crystal	space group	case	measured	functional	volume per atom [A^3/atom]
Y$_2$Pt	Pnma, #62	-	-	DFT (r2SCAN)	25.2
TcSi	Pm-3m	-	-	r²SCAN+rVV10	12.7
Pb$_3$BeO$_4$	P-3, #147	-	-	hybrid DFT (HSE06)	17.9
NiMnF$_4$	P2$_1$/c, #14	-	-	r²SCAN+U	12.1
Rb$_3$Co$_3$F$_{14}$	C2/m, #12	-	-	r²SCAN+U	15.6
Ta$_3$O$_7$F	Cmmm, #65	-	-	DFT (r2SCAN)	12.2
CaRh$_2$As$_2$	I4/mmm, #139	nonmagnetic calculation	-	DFT (r2SCAN)	17.9
Ag$_2$CdBr$_4$	I-4, #82	-	-	r²SCAN+rVV10	30.0
SrZrN2	R-3m	-	-	DFT (r2SCAN)	14.6
R8 Ge	R-3, #148	-	Ge (Fd-3m): volume = 22.63 Å³/atom (298 K, diffraction)	DFT (r2SCAN)	20.9
YMoF$_6$	Fm-3m, #225	-	-	r²SCAN+U	18.9
Ag$_3$SbTe$_3$	Cc, #9	-	-	r²SCAN+rVV10	28.3
Gd$_3$FeO$_6$	Cmc2$_1$, #36	-	-	r²SCAN+U	13.9
MgRh$_6$P$_4$	P-6m2, #187	-	volume = 13.69 Å³/atom (diffraction)	DFT-PBE	14.0
SrSn$_2$As$_2$	P-3m1, #164	-	SrSn2As2 (R3m): volume = 27.27 Å³/atom (diffraction)	hybrid DFT (HSE06)	29.7
ErHg	Pm-3m	-	volume = 24.21 Å³/atom (diffraction)	DFT-PBE	25.1